## NbWS4, sheet
LDA results
average DOS within approximately ±0.2 eV of the Fermi level: 0.454 states/eV per atom

## InSc2AlN4 (space group P-4m2, #115), +1.5% biaxial strain in the (001) plane
LDA results
conduction-band effective mass: 0.33 m_e

## Mn2AsPS6, 2D sheet, +6% biaxial strain in its plane
PBEsol results
remark: doubtful: the run may have ended in a false, metastable or unconverged electronic or spin state
net spin moment: 0.80 μB/atom

## Ba2CaWO6 (space group I4/m)
HSE06@PBE results
calculated lowest direct bandgap: 4.729 eV
experiment: optical gap 3.6 eV (at room temperature, from the onset of optical absorption)

## Hf4Ru2BN (space group P-3m1, #164)
PBEsol results
average DOS within approximately ±0.2 eV of the Fermi level: 0.726 states/eV per atom

## LiY2Al (space group Fm-3m, #225)
PBE results
average DOS within approximately ±0.2 eV of the Fermi level: 0.830 states/eV per atom
avg. Fermi velocity vF: 2.303 10⁵ m/s

## GeHf5N8 (space group I-4, #82), +1% biaxial strain in the (001) plane
PET-OMat-S (machine-learned potential) results
cell volume per atom: 13.5 Å³ per atom

## CdHgS2 (space group P3m1), -2% uniaxial strain along [0001]
Stillinger-Weber (force field) results
cell volume per atom: 24.7 Å³ per atom

## WMoTe4 (space group P-6m2, #187)
rev-vdW-DF2 results
unit-cell edge length a: 3.550 angstrom
unit-cell parameter c: 14.11 angstrom
density: 8.525 g/cc
average nearest-neighbor distance: 2.741 angstrom

## wurtzite ZnO
LDA results
elastic modulus C33: 233.0 GPa
elastic modulus C44: 35.56 GPa
VRH Poisson's ratio: 0.383
longitudinal sound velocity vl (polycrystalline): 6.008 km s⁻¹
shear sound speed (polycrystalline): 2.621 km s⁻¹
θD from the mean sound velocity: 390.2 K
experiment: C33 210.9 GPa (single crystal), C44 44 GPa (wurtzite, 298 K), Poisson's ratio 0.35, longitudinal speed of sound 6.4 km/s (zincite), transverse speed of sound 2.84 km/s (Voigt-Reuss-Hill average of measured elastic constants), Debye temperature 416 K

## Bi4Sb2Te9 (space group C2/m, #12), +3% biaxial strain in the (001) plane
PBE+D3(BJ) results
cell volume per atom: 33.8 Å³ per atom

## RuSi (space group F-43m, #216)
PBE results
ΔHf: 0.29 eV/atom
experiment: RuSi (phase not stated): formation enthalpy -84.5 kJ/mol (298 K)

## δ-WN (space group P-6m2), +2% biaxial strain in the (0001) plane
LDA results
calculated bandgap: 0.00 eV

## KLaTi2O6 (space group Amm2), +1% biaxial strain in the (001) plane
r²SCAN results
remark: without LO-TO splitting
highest Γ-point phonon frequency: 714 cm⁻¹

## Ta3Nb2Ru5 (space group P2/m, #10), +2.25% shear strain between [001] and [010]
PET-OMat-S (machine-learned potential) results
ΔE vs. the undeformed cell: 2.587 meV atom⁻¹
tangential stress: 2.279 GPa

## InB5P2Sb4 (space group P3m1, #156)
WC results
average DOS within approximately ±0.4 eV of the Fermi level: 0.078 states/eV per atom

## Cd2InPO2 (space group I4/mmm, #139)
MACE-MPA-0 (machine-learned potential) results
lowest Γ-point phonon frequency excluding acoustic modes (imaginary reported as negative): -117.5 cm⁻¹

## 6H-SiC (space group P63mc, #186), +0.8% biaxial strain in the (0001) plane
GFN1-xTB (tight binding) results
hole effective mass mh* harmonically averaged over directions: 0.886 m_e
ΔE vs. the undeformed cell: 2.192 meV atom⁻¹
average of the two in-plane principal stresses (tension taken as positive): 3.838 GPa
experiment: unstrained SiC (6H, P63mc): hole mass 1 m_e (single overall value)

## ScBAs2 (space group P3m1, #156)
LDA results
lowest Γ-point phonon frequency excluding acoustic modes (imaginary reported as negative): -97.24 cm⁻¹

## TiMo4Cr3N8 (space group P3m1, #156), at 6 GPa
LAK results
average DOS within approximately ±0.4 eV of the Fermi level: 0.516 states/eV per atom

## Mg3Cd4HgSe8 (space group Pm, #6), -1% biaxial strain in the (010) plane
revPBE+D3 results
hole effective mass mh* harmonically averaged over directions: 0.355 m_e
ΔE vs. the undeformed cell: 0.431 meV atom⁻¹
average of the two in-plane principal stresses (tension taken as positive): -0.365 GPa

## ZrTiO4 (space group Cm)
PBEsol results
shortest O–neighbor distance in the first coordination shell: 1.740 angstrom
longest O–neighbour distance in the first coordination sphere: 2.289 angstrom

## AlW2 (space group Fmmm)
rev-vdW-DF2 results
average DOS within approximately ±0.2 eV of the Fermi level: 0.534 states/eV per atom
avg. Fermi velocity vF: 5.628 10⁵ m/s

## LiCH3O3 (space group Pna21), -1.5% biaxial strain in the (001) plane
MACE-MPA-0+D3(BJ) (machine-learned potential) results
lowest Γ-point phonon frequency excluding acoustic modes (imaginary reported as negative): 43.16 cm⁻¹

## Nb3VC2 (space group P3m1, #156)
r2SCAN+D3(BJ) results
remark: doubtful: the cell is unstable against strain in DFT
Hill-averaged shear modulus GH: 94.94 GPa
VRH Young's modulus: 251.0 GPa
elastic modulus C11: 427.9 GPa
elastic modulus C12: 162.1 GPa
elastic modulus C13: 125.6 GPa
elastic modulus C33: 433.8 GPa

## Ni2CuSn (space group F-43m, #216), at 8 GPa
PBEsol results
average DOS within approximately ±0.2 eV of the Fermi level: 0.532 states/eV per atom
avg. Fermi velocity vF: 6.331 10⁵ m/s

## AuScCl4 (space group C2/m, #12)
PBE+D3(BJ) results
lowest Γ-point phonon frequency excluding acoustic modes (imaginary reported as negative): -97.87 cm⁻¹

## HgGaTe2 (space group P-6m2, #187)
r2SCAN+D3(BJ) results
remark: doubtful: it includes the strain energy of another functional's geometry
ΔHf: -0.12 eV/atom

## InGaSc2N4 (space group P-42m, #111)
PET-OMAD-S+D3(BJ) (machine-learned potential) results
remark: without LO-TO splitting
highest Γ-point phonon frequency: 634 cm⁻¹

## BN (space group P-6m2, #187), +3% biaxial strain in the (0001) plane
GFN1-xTB (tight binding) results
ΔE vs. the undeformed cell: 51.19 meV atom⁻¹
average of the two in-plane principal stresses (tension taken as positive): 27.65 GPa

## Zr4PtZn (space group C2/m, #12)
PET-OMat-S (machine-learned potential) results
ΔHf: -0.45 eV/atom

## α-PbO (space group P4/nmm, #129), -1.5% biaxial strain in the (001) plane
HSE06@PBE results
calculated lowest direct bandgap: 3.218 eV
experiment: unstrained PbO (P4/nmm): smallest direct gap 2.84 eV (300 K, optical absorption)